ferberite (FeWO₄) in P2/c
functional: revTPSS
unit-cell parameter a: 4.689 angstrom
cell length b: 5.709 angstrom
c-axis lattice parameter: 4.927 angstrom
unit-cell angle β: 89.28 °
experimental value: a = 4.725, b = 5.696, c = 4.95 Å (neutron powder diffraction, on the paper's own axes)

cementite (Fe₃C)
functional: GGA-PBEsol
net spin moment: 1.2 Bohr magnetons per atom
experimental value: saturation moment per atom 1.2 μB (cementite, 291 K, average per Fe atom at 18 C)